DFT results

HSE06 predicts that Rb3HgMn2Cl9 (P-3m1) has a calculated Eg of 2.80 eV. HSE06 predicts that CoZnF₆ (P3̄1c) has a calculated Eg of 3.59 eV. HSE06 predicts that BaNdFe2O5 (Pmma) (remark: 4f levels left out) has a calculated Eg of 1.83 eV. GW (G0W0 from r²SCAN) gives InZn₂AgTe₄ (I4̄2m) a calculated Eg of 1.65 eV. HSE06 gives BiAgRbF₅ (C2/c) a calculated Eg of 4.56 eV. HSE06 predicts that triple perovskite Nb₂CoBa₃O₉ has a calculated Eg of 3.25 eV. HSE06 gives NaCoRuCl6 (C2) a calculated Eg of 2.05 eV. r2SCAN gives AgPt₄Sr₂Ge₃ (P4̄m2) a calculated Eg of 0.00 eV. HSE06 gives NbCo₂Te₃ (P2₁/m) a calculated Eg of 0.00 eV. r²SCAN+rVV10 predicts that Tl₆IBr₃F₂ (C2/m) has a calculated Eg of 2.03 eV. r2SCAN gives AgPrAs₂ (Pnma) (remark: 4f levels left out) a calculated Eg of 0.00 eV. r²SCAN+rVV10 predicts that YbGeI₄ (C2/m) has a calculated Eg of 0.25 eV. HSE06 gives Ge₂Te₂S (Cmc2₁) a calculated Eg of 0.00 eV. HSE06 gives Sn₂UTl₃Se₆ (C2/m) a calculated Eg of 1.36 eV. HSE06 predicts that Tc₂MnO₈ (C2/m) has a calculated Eg of 2.51 eV. r²SCAN+rVV10 predicts that GaInZnSe₃S (P1) has a calculated Eg of 1.90 eV. r²SCAN+rVV10 predicts that YLa₃Ba₃Se₈ (R3̄m) has a calculated Eg of 0.00 eV. HSE06 gives enargite Cu₃AsS₄ a calculated Eg of 0.95 eV. When it is measured, the band gap is 1.24 eV. r²SCAN+rVV10 predicts that YbAgRb₂Cl₆ (Fm3̄m) has a calculated Eg of 0.14 eV. HSE06 gives LaP₇ (P2₁/c) a calculated Eg of 1.44 eV. GW (G0W0 from HSE06) predicts that ordered In₀.₁₂₅Ga₀.₈₇₅Sb (F4̄3m) has a calculated Eg of 0.70 eV. r2SCAN predicts that GaIrHf (P6̄2m) has a calculated Eg of 0.00 eV. HSE06 gives MnAgTlI₄ (I4̄) a calculated Eg of 3.58 eV. HSE06 predicts that Np₂MnTl₃Te₆ (C2/m) has a calculated Eg of 0.00 eV.